Simulation summary

formula; symmetry; case; method; remark; result; measured
Sr2SBr2; Ibam, orthorhombic; in the unit cell of Sr2SI2; HSE06@PBE; -; calculated band gap 3.60 eV; -
Cs4RhCuC4; P-3m1, trigonal; +3% equibiaxial strain in (11-20); PET-OMat-S (machine-learned potential); -; volume 30.4 Å³/atom; -
Sn2SbVO6; Amm2, orthorhombic; -; HSE06; -; calculated band gap 2.21 eV; -
MgAl2O4; Imma, orthorhombic; +1.2% equibiaxial strain in (010); PET-OMat-S (machine-learned potential); -; lowest optical phonon at the zone centre (negative if imaginary) 218.3 cm⁻¹; -
marshite (CuI); -; -; GW (G₀W₀@PBE); -; calculated smallest direct gap 2.144 eV; band gap 3.0 eV
wurtzite CdTe; -; -; WC; -; volume 33.9 Å³/atom; CdTe (F-43m): volume 34.01 Å³/atom (diffraction)
NaInClI; P4/mmm, tetragonal; -; PBEsol; -; formation energy -1.07 eV/atom; -
PtPd2NiGe4; Pm, monoclinic; uniaxially strained by -1% along [100]; PBE; -; volume 16.0 Å³/atom; -
Ag3Au2InSn2; Pm, monoclinic; uniaxially strained by -1.6% along [001]; r²SCAN; -; "lattice constant a 5.672 Å; lattice constant b 4.221 Å; lattice constant c 7.004 Å; density 10.74 g/cm³; mean distance to the nearest neighbour 2.829 Å; shortest distance from Ag to its first shell of neighbours 2.815 Å"; -
Ba4OBr6; P63mc, hexagonal; uniaxially strained by -0.75% along [0001]; PET-OMat-S (machine-learned potential); -; volume 35.0 Å³/atom; -
Pb3S2Se; Immm, orthorhombic; -; PBE; doubtful: it includes the strain energy of another functional's geometry; formation energy -0.54 eV/atom; -
InGaAl4N6; Cm; -; PBE; -; calculated smallest direct gap 2.497 eV; -
SnSiC2; P-4m2, tetragonal; +1% equibiaxial strain in (100); PBEsol; without LO-TO splitting; highest zone-center phonon 694 cm-1; -
CuGaSiO4; Cc; +1% biaxial strain in the (001) plane, other dimensions held; r2SCAN+D4; doubtful; hole mass (harmonic mean over directions) 5.140 m_e; -
vacancy-ordered double perovskite Cs2SnCl6; Fm-3m, cubic; -; PBE; -; bulk modulus 11 GPa; -
Cs2CuInI6; Fm-3m, cubic; -; PBE; -; lowest optical phonon at the zone centre (negative if imaginary) 10.47 cm⁻¹; -
K2Sn2AsSb; P3m1, trigonal; -; PW91; doubtful: the gap is so narrow that the bands may be inverted; electron effective mass 0.60 m_e; -
Mo2SSe3; P-3m1, trigonal; +0.75% equibiaxial strain in (0001); r2SCAN+D3(BJ); doubtful; electron effective mass 0.68 m_e; -
HfO2; P42/nmc, tetragonal; at a pressure of 5 GPa; PBE; -; volume 10.9 Å³/atom; HfO2 (P21/c) at ambient pressure: volume 11.53 Å³/atom (diffraction)
Li4NbCu3O8; C2/m, monoclinic; (001) in-plane biaxial strain of +4.5%, no out-of-plane cell relaxation; PBEsol; doubtful; "density of states within about 0.4 eV of the Fermi level 0.314 states/eV per atom; largest spin moment on one atom 0.723 μB; energy relative to the unstrained cell 27.85 meV/atom"; -
InGaAl2N4; Pm; -; PBE; -; formation energy -0.73 eV/atom; -
CdTeMoO6; -; sheet, -3% uniaxial strain in its plane, at right angles to a shortest lattice vector; LDA; -; ionization potential 8.22 eV; -
γ′-Fe4C; Pm-3m; +2% biaxial strain in the (001) plane; PBE; -; magnetic moment 1.63 μB/atom; -
WTaS3Se; P3m1, trigonal; -; optB88-vdW; -; density of states within about 0.2 eV of the Fermi level 0.426 states/eV per atom; -